DFT results

Compound, Symmetry, Case, Functional, Remark, Result, measured
PbSn₃Se₈, Cmmm, -, GGA-PBE, doubtful: it includes the strain energy of another functional's geometry, heat of formation -0.08 eV per atom, -
PbSi₅C₆, P3m1, -, GFN1-xTB (tight binding), -, C13 77.60 GPa; C33 405.2 GPa; C44 94.50 GPa, -
FeBC, P6₃mc, -, LAK, -, N(E) within ~0.2 eV of EF 0.119 states/eV per atom; spin polarisation of the electronic states near the Fermi level -84.50 %; largest single-site spin moment (m_max) 3.014 Bohr magnetons, -
CdMnO₂, R3m, -, GGA-PBE, not the ground state, mean atomic volume 15.1 A^3/atom, -
Co2NiCu2, P3m1, -, WC, doubtful, N(E) within ~0.2 eV of EF 1.405 states/eV per atom; spin polarisation of the electronic states near the Fermi level 16.76 %; largest single-site spin moment (m_max) 1.663 Bohr magnetons, -
Cd4SSeTe2, Pm, +2.4% biaxial strain in the (001) plane, GGA-PBEsol, -, longest center-to-vertex distance in the Cd coordination polyhedron 2.855 Å; strain along the (001) plane normal -2.572 %, -
Li₄VH₄, I4/m, -, GGA-PBEsol, not the ground state, a-axis lattice constant 6.439 Å; ρ_calc 1.660 g/cm³; mean nearest-neighbor separation 1.907 Å, -
Li₂CdSiSe₄, I4̄, -, PBE+D4, -, C33 51.22 GPa; C44 21.82 GPa, -
ordered Hf₀.₅Zr₀.₂₅Ti₀.₂₅O₂, R3m, at 6 GPa, GGA-PBE, -, CBM effective mass 2.46 m₀, -
Si₆GeC₅, P31m, "+3% uniaxial strain along [11-20], other dimensions held", r²SCAN, doubtful, strain energy per atom 13.23 meV per atom, -
beta-quartz SiO₂, -, -0.8% biaxial strain in the (0001) plane, r²SCAN+rVV10, doubtful, direction-averaged hole mass mh (harmonic mean) 2.357 m₀, -
ordered Ba₀.₅Sr₀.₅AlAs, Pm, -, r²SCAN, -, calculated band-gap energy 0.00 eV, -
Nb₄C₃Si MAX phase, -, -2% uniaxial strain along [0001], r²SCAN, -, calculated band-gap energy 0.00 eV, -
CoFe2Ni, P4/mmm, on the lattice of CoPd2Ni, LDA (VWN), -, magnetic moment 1.95 μB/atom, -
CsInMoS4, F-43m, -, SCAN, -, calculated Eg^dir 1.435 eV, -
GaVS₄, Cmmm, -, GGA-PBEsol, -, a-axis lattice constant 7.838 Å; unit cell dimension b 8.286 Å; ρ_calc 3.764 g/cm³; mean nearest-neighbor separation 2.318 Å; longest center-to-vertex distance in the Ga coordination polyhedron 2.565 Å, -
MoNiCu, P3m1, -, LDA, -, N(E) within ~0.2 eV of EF 1.135 states/eV per atom; average Fermi velocity 3.716 10⁵ m/s, -
zinc-blende InAs, F4̄3m, +3% biaxial strain in the (110) plane, r²SCAN+D4, without LO-TO splitting, maximum zone-center phonon frequency (no LO-TO splitting) 205 cm^-1, "unstrained InAs (F-43m): highest zone-centre phonon 215 cm⁻¹ (polycrystal, far-infrared reflectivity)"
LuAgOSe, I41md, -, MACE-MPA-0+D3(BJ) (machine-learned potential), -, heat of formation -1.58 eV per atom, -
TiReB, Fmmm, -, MACE-MPA-0 (machine-learned potential), -, lowest ω_opt(Γ) (< 0 if imaginary) -275.6 cm^-1, -
M'-YTaO₄, P2/c, started as Pc, GGA-PBEsol, -, energy relative to the P2/c phase -0.01 meV per atom, -
ordered In₀.₇₅Ga₀.₂₅N, P2/m, -, GGA-PBEsol, -, a-axis lattice constant 5.590 Å; unit cell dimension b 3.221 Å; cell parameter along the c axis 10.69 Å; ρ_calc 8.235 g/cm³; mean nearest-neighbor separation 2.237 Å; angle between the a and c axes of the conventional cell 100.1 degrees, -
Ge₂Al₂Te₅, P3̄m1, -, LDA, doubtful, N(E) within ~0.2 eV of EF 0.142 states/eV per atom, -
CrPd3Co2O6, C2/m, "+1.5% biaxial strain in the (001) plane, other dimensions held", PET-OMat-S (machine-learned potential), -, strain energy per atom 5.260 meV per atom; direction-averaged in-plane stress σip (positive for tension) 4.939 GPa, -
GeBi₂Se₂Te₂, R3̄m, -, WC, -, N(E) within ~0.2 eV of EF 0.410 states/eV per atom, -
ordered W₀.₅Mo₀.₅S₁.₇₅Se₀.₂₅, Cm, +2.4% biaxial strain in the (100) plane, GFN1-xTB (tight binding), -, direction-averaged hole mass mh (harmonic mean) 1.070 m₀, -
ScCuCr₂S₄, P4/mmm, at 5 GPa, r²SCAN, -, a-axis lattice constant 4.400 Å; cell parameter along the c axis 6.490 Å; ρ_calc 4.503 g/cm³; mean nearest-neighbor separation 2.290 Å; smallest first-neighbour distance of sulfur 2.320 Å; longest center-to-vertex distance in the S coordination polyhedron 2.320 Å, -
Li₂AgAl, Fm3̄m, -, vdW-DF2, without LO-TO splitting, maximum zone-center phonon frequency (no LO-TO splitting) 362 cm^-1, -
GaAl3B2N6, P3m1, -, GGA-PBE, -, CBM effective mass 0.40 m₀, -
TaP, Fm3̄m, -, optB88-vdW, -, mean atomic volume 16.3 A^3/atom, -
fluorite TiO₂, Fm3̄m, -, GGA-PBE, -, ρ_calc 4.713 g/cm³; mean nearest-neighbor separation 2.091 Å; a-axis lattice constant 4.828 Å; average nearest-neighbor distance at the 8-coordinate Ti site 2.091 Å, "TiO2 (rutile, P42/mnm): density 4260 kg/m³ (298 K)"
TaNbMn4, F-43m, -, GGA-PBEsol, -, mean atomic volume 12.7 A^3/atom, -